Calculated properties

CaAl2Si2-type BaCd2As2 (P-3m1); CHGNet 0.3.0 (machine-learned potential); isotropic shear modulus μ (Hill approximation) 4.15 GPa; VRH Young's modulus 11.94 GPa; elastic stiffness c11 40.09 GPa; elastic stiffness c12 34.04 GPa; elastic stiffness c13 27.72 GPa; elastic stiffness c33 38.11 GPa
intermetallic ZrV (Cmmm); MACE-MPA-0 (machine-learned potential); volume per atom 18.3 Å3/atom
lead hafnium tin oxide (Pb₂HfSnO₆) (P4/mmm); PBE; heat of formation -1.93 eV per atom
TaIrTe₄ (tantalum iridium telluride), ultrathin sheet, under an in-plane biaxial strain of +0.5%; PBEsol; ionisation energy 4.44 eV
ZrTi5N6 (C2/m); PET-OMat-S (machine-learned potential); heat of formation -1.76 eV per atom
indium gallium aluminum arsenide (In₄GaAlAs₆) (P3m1), (0001) in-plane biaxial strain of +2.4%; LDA; unit cell dimension a 4.274 Å; length of lattice vector c 20.17 Å; density 5.234 g cm⁻³; average nearest-neighbor distance 2.544 Å; min. Al–1NN distance 2.440 Å; longest Al bond length in the first coordination shell 2.557 Å
intermetallic WCuAl₁₀ (R-3); EAM (force field); bulk modulus K 89 GPa
wurtzite gallium nitride (P6₃mc), -1% strain applied along the [1-100] axis; WC; volume per atom 11.4 Å3/atom; vs experimental value: unstrained GaN (P63mc): volume 11.52 Å³/atom (diffraction)
Pt₂SSe₃, ultrathin sheet, under an in-plane biaxial strain of +4.8%; PBEsol (remark: doubtful); ionisation energy 5.85 eV
intermetallic Ti₃Mo₄ (C2/m); r2SCAN; electronic density of states near the Fermi level (within about 0.2 eV) 1.058 states/eV per atom
hcp nickel; PBE; electronic density of states near the Fermi level (within about 0.2 eV) 1.956 states/eV per atom; ⟨vF⟩ 2.184 10⁵ m/s; degree of spin polarisation around EF -83.06 %; largest on-site spin moment 0.682 Bohr magnetons; vs experimental value: Ni (fcc, Fm-3m): ordered moment 0.6 μB (for Ni, 0 K, neutron diffraction)
Ruddlesden-Popper Ba2SnO4 (I4/mmm), -1.5% biaxial strain in the (001) plane; PET-OMat-S (machine-learned potential); lowest optical phonon frequency at Γ (imaginary shown as negative) 84.32 cm-1
CdZn2Te3 (Cm), Cm order with 39% unlike pairs; HSE06@PBE; computed minimum direct band gap 1.618 eV
intermetallic NbMo (Cmmm); PET-OMAD-S (machine-learned potential); heat of formation -0.06 eV per atom
rubidium lanthanum sulfide (RbLaS₂) (R-3m), (0001) in-plane biaxial strain of +2%; WC; volume per atom 30.4 Å3/atom; vs experimental value: unstrained RbLaS2 (R-3m): volume 30.54 Å³/atom (293 K, diffraction)
intermetallic NiSc (Pm-3m), under biaxial strain of +3% in the (001) plane, other dimensions fixed; PBEsol; computed band gap 0.00 eV